Mg2PtPd3 [Cmmm]; mBEEF; density of states within about 0.2 eV of the Fermi level: 0.458 states/eV per atom
TiNi3 [Fm-3m]; hybrid DFT (HSE06); density of states within about 0.2 eV of the Fermi level: 0.583 states/eV per atom; mean Fermi velocity: 3.967 10⁵ m/s
LiAgGeN2 [P-4m2]; DFT (PBEsol); elastic constant C33: 155.0 GPa; elastic constant C44: 38.35 GPa; Poisson's ratio (Hill average): 0.285; longitudinal speed of sound in a polycrystal: 5.614 km/s; transverse speed of sound in a polycrystal: 3.080 km/s; elastic Debye temperature: 448.4 K
CuSnBi [I4mm]; BEEF-vdW (remark: doubtful); mean Fermi velocity: 7.988 10⁵ m/s
YPt5As [P4/mmm]; LAK; density of states within about 0.2 eV of the Fermi level: 0.273 states/eV per atom
Ta3MoN2 [P3m1], -1.5% biaxial strain in the (0001) plane; r2SCAN+SOC; density of states within about 0.2 eV of the Fermi level: 0.478 states/eV per atom; energy relative to the unstrained cell: 4.912 meV/atom; mean in-plane stress, positive in tension: -4.032 GPa
LaFI2 [P63/mmc]; PBEsol+D3(BJ); lowest optical phonon at the zone centre (negative if imaginary): 26.48 cm⁻¹
zirconium(IV) selenide (ZrSe2) [R-3m]; DFT (LDA); formation energy: -1.34 eV/atom
Co2NiIr2Al5 [P1], P1 order; DFT (PBEsol); density of states within about 0.4 eV of the Fermi level: 0.418 states/eV per atom; energy relative to the Cm order: -10.89 meV/atom
Pd5AuSb [P4/mmm]; PET-MAD-S 1.6 (machine-learned potential); bulk modulus: 144 GPa
CrHfF6 [I4/mmm], spins alternating (110) planes; DFT (PBEsol); net magnetic moment: 0.00 μB/atom
Nb3Ta2Mo2 [R-3m], on the lattice of Nb3Ru2Mo2; optB88-vdW; density of states within about 0.2 eV of the Fermi level: 0.833 states/eV per atom
IrCo8 [I4/mmm], at 8 GPa; DFT (PBEsol); net magnetic moment: 1.40 μB/atom
inverse Heusler Fe2CoGe; TASK; net magnetic moment: 1.60 μB/atom; vs measured: saturation moment per atom 1.25 μB (polycrystal, 5 K, SQUID magnetometry at 5 T)
Li3N [P6/mmm], -1% biaxial strain in the (0001) plane; DFT (LDA); volume: 10.6 Å³/atom; vs measured: unstrained Li3N (P6/mmm): volume 11.36 Å³/atom (diffraction)
MnCo4In3 [R-3m], +0.5% biaxial strain in the (0001) plane; PET-OMat-S (machine-learned potential); volume: 14.5 Å³/atom